Calculated properties

zinc-blende cadmium monosulfide; DFT-PBE; density: 4.635 g/cm³; average nearest-neighbour interatomic distance: 2.562 Å; lattice constant a: 5.916 Å; average distance from the S site to its 4 nearest neighbors: 2.562 Å [experiment: density 4.82 g/cm³ (cubic), a = 5.82 Å (zincblende, synthetic)]
W2SeTe3 (#156); PBE+D3(BJ); density: 9.942 g/cm³; average nearest-neighbour interatomic distance: 2.664 Å; lattice constant a: 3.442 Å; length of lattice vector c: 13.50 Å; average distance from the W site to its 6 nearest neighbors: 2.678 Å
calcite-type vanadium(III) borate; DFT-r2SCAN; density: 4.060 g/cm³; average nearest-neighbour interatomic distance: 1.510 Å; lattice constant a: 4.627 Å; length of lattice vector c: 14.53 Å; average distance from the V site to its 6 nearest neighbors: 2.030 Å [experiment: a = 4.573, c = 14.32 Å (diffraction)]
Zr3Ge3N8 (#146); DFT-PBE; density: 5.439 g/cm³; average nearest-neighbour interatomic distance: 1.906 Å; lattice constant a: 9.614 Å; length of lattice vector c: 6.908 Å; average distance from the Ge site to its 4 nearest neighbors: 1.888 Å
HAlO2 (Pa-3), +0.8% uniaxial strain along [001]; DFT-r2SCAN; density: 3.687 g/cm³; average nearest-neighbour interatomic distance: 1.372 Å; shortest center-to-vertex distance in the O coordination polyhedron: 1.181 Å; maximum first-shell bond length around oxygen: 1.181 Å; average transverse strain: -0.153 % [experiment: unstrained HAlO2 (diaspore, Pnma): density 3.4 g/cm³]
GeBi2SeTe3 (#44); DFT-PBEsol; density: 7.106 g/cm³; average nearest-neighbour interatomic distance: 2.828 Å; lattice constant a: 6.000 Å; unit-cell parameter b: 6.118 Å; length of lattice vector c: 12.13 Å; average distance from the Bi site to its 6 nearest neighbors: 3.073 Å
Ge2BiSbSe5 (#160); r²SCAN+rVV10; density: 6.164 g/cm³; average nearest-neighbour interatomic distance: 2.744 Å; lattice constant a: 3.985 Å; length of lattice vector c: 51.17 Å
intermetallic NiTi (#123); DFT-PBE; density: 6.563 g/cm³; average nearest-neighbour interatomic distance: 2.624 Å; lattice constant a: 2.795 Å; length of lattice vector c: 3.451 Å; closest interatomic contact involving nickel: 2.624 Å [experiment: NiTi (phase not stated): density 6.45 g/cm³ (55-Nitinol, near-equiatomic)]
MnSeO4 (manganese(II) selenate) (#63), without spin polarization; DFT-PBEsol; density: 4.952 g/cm³; average nearest-neighbour interatomic distance: 1.772 Å [experiment: MnSeO4 (α, NiSO4 type, Cmcm): density 4.175 g/cm³ (X-ray density)]
barium tantalum ruthenium oxide (Ba3TaRu2O9) (#123); DFT-PBE (remark: not the ground state); density: 7.670 g/cm³; average nearest-neighbour interatomic distance: 2.170 Å; lattice constant a: 4.068 Å; length of lattice vector c: 12.29 Å; average distance from the Ru site to its 6 nearest neighbors: 2.051 Å
lanthanum ruthenium aluminum oxide (La2RuAlO6) (#148); DFT-PBE; density: 7.000 g/cm³; average nearest-neighbour interatomic distance: 2.031 Å; lattice constant a: 5.593 Å; length of lattice vector c: 13.19 Å; average distance from the Al site to its 6 nearest neighbors: 1.915 Å
Hf3Si3As8 (#5); DFT-r2SCAN; density: 6.487 g/cm³; average nearest-neighbour interatomic distance: 2.448 Å; lattice constant a: 11.81 Å; unit-cell parameter b: 8.919 Å; length of lattice vector c: 7.884 Å; conventional unit cell angle β: 131.3 deg
Ni3CuBi2 (P-6m2); DFT-PBE; density: 11.03 g/cm³; average nearest-neighbour interatomic distance: 2.668 Å; lattice constant a: 4.541 Å; length of lattice vector c: 5.543 Å; average distance from the Bi site to its 11 nearest neighbors: 2.836 Å
Sb2Pb2O7 (#227), ε_[110] = -2%, uniaxial; DFT-PBE; density: 8.067 g/cm³; average nearest-neighbour interatomic distance: 2.120 Å; shortest center-to-vertex distance in the Pb coordination polyhedron: 2.284 Å; maximum first-shell bond length around lead: 2.404 Å; average transverse strain: 0.536 %
Sr2GeCrO6 (P-3m1); DFT-PBEsol; density: 5.312 g/cm³; average nearest-neighbour interatomic distance: 2.071 Å; lattice constant a: 5.445 Å; length of lattice vector c: 4.819 Å; average distance from the Cr site to its 6 nearest neighbors: 1.911 Å
titanium aluminum carbide (Ti2Al3C4) (#194); DFT-PBE; density: 3.813 g/cm³; average nearest-neighbour interatomic distance: 2.047 Å; lattice constant a: 3.255 Å; length of lattice vector c: 21.34 Å; average distance from the Ti site to its 6 nearest neighbors: 2.281 Å
NaCl-type lanthanum monoarsenide, (110)-plane biaxial strain: -1%; DFT-PBE; density: 6.051 g/cm³; average nearest-neighbour interatomic distance: 3.067 Å; shortest center-to-vertex distance in the La coordination polyhedron: 3.067 Å; maximum first-shell bond length around lanthanum: 3.093 Å; strain along the (110) plane normal: 0.710 %
TlCl (thallium monochloride) (#216); DFT-PBE; density: 4.276 g/cm³; average nearest-neighbour interatomic distance: 3.116 Å; lattice constant a: 7.195 Å; closest interatomic contact involving thallium: 3.116 Å [experiment: TlCl (CsCl structure, Pm-3m): density 7.07 g/cm³]
Au3In (Fm-3m); DFT-r2SCAN; density: 15.80 g/cm³; average nearest-neighbour interatomic distance: 2.888 Å; lattice constant a: 6.669 Å; average distance from the In site to its 8 nearest neighbors: 2.888 Å
magnesium indium niobium oxide (Mg4InNbO8) (#82); DFT-PBE; density: 3.652 g/cm³; average nearest-neighbour interatomic distance: 1.913 Å; lattice constant a: 7.401 Å; length of lattice vector c: 7.188 Å; average distance from the In site to its 4 nearest neighbors: 2.057 Å
intermetallic PdAu6AgIn2 (#156); DFT-PBE; density: 13.05 g/cm³; average nearest-neighbour interatomic distance: 2.759 Å
titanium molybdenum sulfide (TiMoS4) (#187); PBE+D3(BJ); density: 4.246 g/cm³; average nearest-neighbour interatomic distance: 2.410 Å; lattice constant a: 3.219 Å; length of lattice vector c: 11.86 Å; average distance from the Ti site to its 6 nearest neighbors: 2.406 Å
tin scandium telluride (SnSc2Te4) (#166); rVV10; density: 5.380 g/cm³; average nearest-neighbour interatomic distance: 2.987 Å; lattice constant a: 4.275 Å; length of lattice vector c: 42.06 Å; average distance from the Sn site to its 6 nearest neighbors: 3.192 Å
intermetallic PbCu2 (#139); DFT-r2SCAN; density: 10.66 g/cm³; average nearest-neighbour interatomic distance: 2.630 Å; lattice constant a: 3.275 Å; length of lattice vector c: 9.710 Å; average distance from the Pb site to its 14 nearest neighbors: 3.083 Å
NbZr2TiSi4 (Pm); DFT-PBE; density: 5.495 g/cm³; average nearest-neighbour interatomic distance: 2.550 Å; lattice constant a: 5.189 Å; unit-cell parameter b: 3.744 Å; length of lattice vector c: 6.774 Å; conventional unit cell angle β: 90.06 deg
R8 elemental silicon; DFT-PBE; density: 2.561 g/cm³; average nearest-neighbour interatomic distance: 2.365 Å; lattice constant a: 9.445 Å; length of lattice vector c: 5.656 Å; closest interatomic contact involving silicon: 2.360 Å [experiment: Si (diamond, Fd-3m): density 2.34 g/cm³ (theoretical (fully dense))]
intermetallic ZrAg (#166); DFT-PBEsol; density: 8.610 g/cm³; average nearest-neighbour interatomic distance: 2.964 Å; lattice constant a: 2.964 Å; length of lattice vector c: 15.15 Å; closest interatomic contact involving silver: 2.964 Å
YPdInO4 (I4mm); DFT-PBE; density: 6.889 g/cm³; average nearest-neighbour interatomic distance: 2.139 Å; lattice constant a: 3.933 Å; length of lattice vector c: 11.66 Å; average distance from the Y site to its 4 nearest neighbors: 2.257 Å
rubidium lithium indium chloride (Rb2LiInCl6) (#123); DFT-PBEsol; density: 3.111 g/cm³; average nearest-neighbour interatomic distance: 2.655 Å; lattice constant a: 5.095 Å; length of lattice vector c: 10.39 Å; average distance from the Rb site to its 4 nearest neighbors: 3.289 Å
tungsten platinum silicide (W2PtSi5) (#123); DFT-PBEsol; density: 10.44 g/cm³; average nearest-neighbour interatomic distance: 2.649 Å; lattice constant a: 3.921 Å; length of lattice vector c: 7.275 Å; average distance from the Si site to its 12 nearest neighbors: 2.714 Å
Ga4Sb3Bi (#115); DFT-PBE; density: 5.747 g/cm³; average nearest-neighbour interatomic distance: 2.708 Å; lattice constant a: 4.441 Å; length of lattice vector c: 12.50 Å; average distance from the Sb site to its 4 nearest neighbors: 2.701 Å
tungsten molybdenum nitride (WMo3N4) (#10); DFT-r2SCAN; density: 10.97 g/cm³; average nearest-neighbour interatomic distance: 2.166 Å